According to DFT (PBEsol), FeCuP in P4/nmm, No. 129 (remark: without LO-TO splitting) has an ω$_{max}$(Γ) of 433 cm^-1.

At the DFT (PBEsol) level, Mg$_{2}$Zn$_{2}$S$_{3}$Te in P3m1, No. 156 (remark: without LO-TO splitting) shows an ω$_{max}$(Γ) of 387 cm^-1.

At the DFT (r2SCAN) level, alpha-Ti in P63/mmc (remark: without LO-TO splitting) shows an ω$_{max}$(Γ) of 170 cm^-1.

At the r2SCAN+D3(BJ) level, GaBrCl$_{2}$ in P1, No. 1 (on the lattice of InBrCl2) (remark: without LO-TO splitting) shows an ω$_{max}$(Γ) of 292 cm^-1.

Experimentally, MgGeO3 (R-3) has a highest zone-centre phonon of 719 cm⁻¹ (powder, 293 K, Raman spectroscopy). At the r2SCAN+D3(BJ)-ATM level, post-perovskite MgGeO3 in Cmcm (remark: without LO-TO splitting) shows an ω$_{max}$(Γ) of 760 cm^-1.

According to PET-OMat-S (machine-learned potential), Hf$_{2}$RuZn in P4/mmm, No. 123 (remark: without LO-TO splitting) has an ω$_{max}$(Γ) of 171 cm^-1.

At the MACE-MPA-0 (machine-learned potential) level, Ba$_{9}$Te$_{2}$Se in C2/m, No. 12 (remark: without LO-TO splitting) shows an ω$_{max}$(Γ) of 110 cm^-1.

According to DFT (PBEsol), VPdGa$_{2}$ in P4/mmm, No. 123 (remark: without LO-TO splitting) has an ω$_{max}$(Γ) of 267 cm^-1.

At the PET-OMat-S (machine-learned potential) level, In$_{4}$AlPAs$_{4}$ in R3m, No. 160 (-3% uniaxial strain along [11-20], other dimensions held) (remark: without LO-TO splitting) shows an ω$_{max}$(Γ) of 349 cm^-1.

According to DFT (r2SCAN), Sr$_{2}$ThAg$_{2}$S$_{5}$ in C2/m, No. 12 (remark: without LO-TO splitting) has an ω$_{max}$(Γ) of 296 cm^-1.

According to DFT (r2SCAN), cubic RbCaCl$_{3}$ (remark: without LO-TO splitting) has an ω$_{max}$(Γ) of 282 cm^-1.

According to PET-MAD-S 1.6 (machine-learned potential), HgZn$_{4}$Se$_{4}$Te in Imm2, No. 44 (remark: without LO-TO splitting) has an ω$_{max}$(Γ) of 226 cm^-1.